crystal	space group	case	functional	remark	result	expt.
B4Fe7Mn	Cmm2	biaxially strained by +1.2% in the (001) plane	MACE-MPA-0 (machine-learned potential)	-	elastic strain energy 3.680 meV per atom; half-trace of the in-plane stress tensor (compression negative) 5.371 GPa	-
W2CrO9	Cmmm	-	PET-OMat-S (machine-learned potential)	-	min. optical phonon freq. at Γ (imag. as negative) -355.7 cm^-1	-
Ti2CdSi	Imma	-	PBE+rVV10L	-	electronic density of states near the Fermi level (within about 0.4 eV) 0.834 states/eV per atom	-
GeBiSb3Te7	P3m1	+1.5% biaxial strain in the (0001) plane, other dimensions held	PBE0@PBE	doubtful: the step to a band edge, which was taken from another method's bands, may not hold here	computed energy gap 0.8 eV	-
rutile O2V	P4_2/mnm	ferromagnetic configuration	LDA+U	-	computed energy gap 0.0 eV	O2V (monoclinic M1, P21/c): band gap = 0.6 eV
stishovite (O2Si)	-	-	PBEsol+D3(BJ)	-	ΔH_f -2.9 eV atom⁻¹	formation enthalpy = -874.4 kJ/mol (stishovite, 298 K)
C4Ge2Pb3Sn3	P3m1	-	r2SCAN+rVV10	-	ΔH_f 0.9 eV atom⁻¹	-
Ca2CrF6O	Cc	-	PBE+U	-	maximum spin magnetic moment on a single atom 2.270 μB	-
ordered HgS0.5Te0.5	R3m	-	PET-OMat-S (machine-learned potential)	without LO-TO splitting	highest-frequency Γ mode without LO–TO splitting 221 cm^-1	-
TaNbN2	P-6m2	-2.4% biaxial strain in the (0001) plane	MACE-MPA-0 (machine-learned potential)	-	volume per atom 11 Å³ per atom	-
Ag3As2Ca3P	P3	-	PBEsol	-	energy relative to the P-62m ordering -2.706 meV per atom	-
B2 NbRu	Pm-3m	-	LDA	-	electronic density of states near the Fermi level (within about 0.2 eV) 1.486 states/eV per atom; average v_F 3.291 10⁵ m/s	-
ordered Ta0.5Nb0.5WS4	P1	-	vdW-DF2	doubtful: it includes the strain energy of another functional's geometry	ΔH_f -1.1 eV atom⁻¹	-
33R-CSi	R3m	-0.8% strain applied along the [0001] axis	PBEsol	-	lattice parameter a 3.081 angstrom; unit-cell edge length c 82.42 angstrom; mass density 3.242 g/cm3; average nearest-neighbor distance ⟨d_NN⟩ 1.880 angstrom; shortest C nearest-neighbour distance 1.878 angstrom; maximum first-shell bond length around carbon 1.885 angstrom	unstrained CSi (33R, R3m): a = 3.073, c = 82.94 Å; unstrained CSi (phase not stated): density = 3.21 g/cm³ (platelets)
MgPbTe4Zn2	P-4m2	-	SCAN	-	average electron effective mass 0.25 mₑ	-
Al2Mg3O6	R3m	biaxially strained by -1.6% in the (0001) plane	rigid-ion Morse (force field)	-	volume per atom 10 Å³ per atom	-
rock-salt AgCl	Fm-3m	-	PBEsol	-	static ε_r 12	static permittivity = 12.3 (at 2 MHz)
scheelite-type O4SrW	-	+3.6% strain applied along the [001] axis	GW (G0W0 from PBE)	-	computed smallest direct gap 6.578 eV	-
BiNb2O10Ta	Amm2	-	PET-OMat-S+D3(BJ) (machine-learned potential)	without LO-TO splitting	highest-frequency Γ mode without LO–TO splitting 937 cm^-1	-
GaN	-	atomically thin sheet	rSCAN	doubtful; without LO-TO splitting	highest-frequency Γ mode without LO–TO splitting 792 cm^-1	-
AlBiLa2O6	P4/mmm	-	PBE	doubtful	N(E_F) 0.299 states/eV per atom	-
ordered SrZr0.5Ti0.5O3	I4/m	-	PBEsol	-	mass density 5.360 g/cm3; average nearest-neighbor distance ⟨d_NN⟩ 2.096 angstrom; lattice parameter a 5.610 angstrom; unit-cell edge length c 8.077 angstrom; Zr-site bond length averaged over the 6 nearest neighbours 2.077 angstrom	-
fcc Ag	-	-	GFN1-xTB (tight binding)	-	volume per atom 19 Å³ per atom	volume = 16.87 Å³/atom (diffraction)
2H-Ge	-	biaxially strained by +1.2% in the (0001) plane	rev-vdW-DF2	without LO-TO splitting	highest-frequency Γ mode without LO–TO splitting 279 cm^-1	unstrained Ge (4-layer polytype, P63/mmc): highest zone-centre phonon = 299 cm⁻¹ (powder, Raman)